We ran r2SCANh on Al16GeSi7Se8 (I-4, No. 82) and found that its volume per atom is 23.4 Å3/atom.
When Fe6Al2B (P-62m, No. 189) is calculated with r²SCAN, the volume per atom is 11.5 Å3/atom.
When Ti6CN5 (C2/m, No. 12) is calculated with r²SCAN, the volume per atom is 9.6 Å3/atom.
We ran r²SCAN on Nb16Al4C12O (P63/mmc) (no spin) and found that its volume per atom is 12.7 Å3/atom.
We ran r²SCAN on Cu2HgGeTeSe3 (Cm) and found that its volume per atom is 24.5 Å3/atom.
When Cu3NbO4 (I-42m, No. 121) is calculated with r²SCAN, the volume per atom is 12.3 Å3/atom.
We ran r2SCAN+rVV10 on Ga4GeSb2Se (I-4, No. 82) and found that its volume per atom is 25.9 Å3/atom.
When AgAlSnSe4 (I-4, No. 82) is calculated with r²SCAN, the volume per atom is 27.4 Å3/atom.
When RbMo6Se7 (R-3, No. 148) is calculated with r²SCAN, the volume per atom is 24.0 Å3/atom. As measured, it has a volume of 23.13 Å³/atom (diffraction).
We ran HSE06 on ordered Ga0.125Al0.875N (Cm, No. 8) and found that its volume per atom is 10.5 Å3/atom.
We ran r²SCAN on bismuth ruthenate pyrochlore and found that its volume per atom is 12.5 Å3/atom.
We ran r²SCAN on Nb5W4 (I4/mmm, No. 139) and found that its volume per atom is 16.9 Å3/atom.
We ran r²SCAN on beta-tungsten and found that its volume per atom is 16.1 Å3/atom. In experiments on it, the volume is 16.42 Å³/atom (diffraction).
When Pb4Sb2Te7 (R-3m, No. 166) is calculated with r2SCAN+rVV10, the volume per atom is 33.6 Å3/atom.
We ran rev-vdW-DF2 on RuW7S16 (Amm2, No. 38) and found that its volume per atom is 18.1 Å3/atom.
When Y16Al15RhO48 (P-1, No. 2) is calculated with r2SCAN0, the volume per atom is 10.1 Å3/atom.
When PbMgF6 (R-3, No. 148) is calculated with r2SCAN+rVV10, the volume per atom is 13.1 Å3/atom. Measurements on PbMgF6 (R-3) find a volume of 13.88 Å³/atom (diffraction).
When KNdO2 (R-3m, No. 166) is calculated with r²SCAN, the volume per atom is 17.8 Å3/atom.
We ran r2SCAN+rVV10 on fluorite-type barium fluoride and found that its volume per atom is 19.5 Å3/atom. Measurements on it find a volume of 19.86 Å³/atom (diffraction).
We ran r²SCAN on Al2CTe (I-42d) and found that its volume per atom is 18.7 Å3/atom.
We ran r²SCAN on Y16Hf15MoO56 (R-3m, No. 166) and found that its volume per atom is 12.9 Å3/atom.
When Ti2NiAl3 (P63/mmc, No. 194) is calculated with r²SCAN, the volume per atom is 14.8 Å3/atom.
We ran r2SCAN+U on Li2CoTi4O4(PO4)4 (P1, No. 1) and found that its volume per atom is 11.1 Å3/atom.
We ran r2SCAN+rVV10 on η-carbide-type Zr4Pd2O and found that its volume per atom is 17.3 Å3/atom. In the lab, Zr4Pd2O (Fd-3m) shows a volume of 17.24 Å³/atom (diffraction).
When Mg16Hf7ZrO32 (C2/m, No. 12) is calculated with r²SCAN, the volume per atom is 12.8 Å3/atom.
When ZnAlAsS (Pmn21) is calculated with r²SCAN, the volume per atom is 21.2 Å3/atom.
We ran r²SCAN on ScHf7O16 (Fm-3m, No. 225) and found that its volume per atom is 10.8 Å3/atom.
When HfAl4C4 (P-3m1) is calculated with revTPSS, the volume per atom is 11.7 Å3/atom.
When V6Si5 (Ibam, No. 72) is calculated with r²SCAN, the volume per atom is 12.9 Å3/atom. Experiment gives V6Si5 (Ibam) a volume of 13.22 Å³/atom (diffraction).
We ran PBEsol on Hf5BN4 (I4/m, No. 87) and found that its volume per atom is 11.8 Å3/atom.
We ran r²SCAN on HfTi2P (Cmcm, No. 63) and found that its volume per atom is 16.6 Å3/atom.
When AgCdInS3 (Pna21) is calculated with r²SCAN, the volume per atom is 24.9 Å3/atom.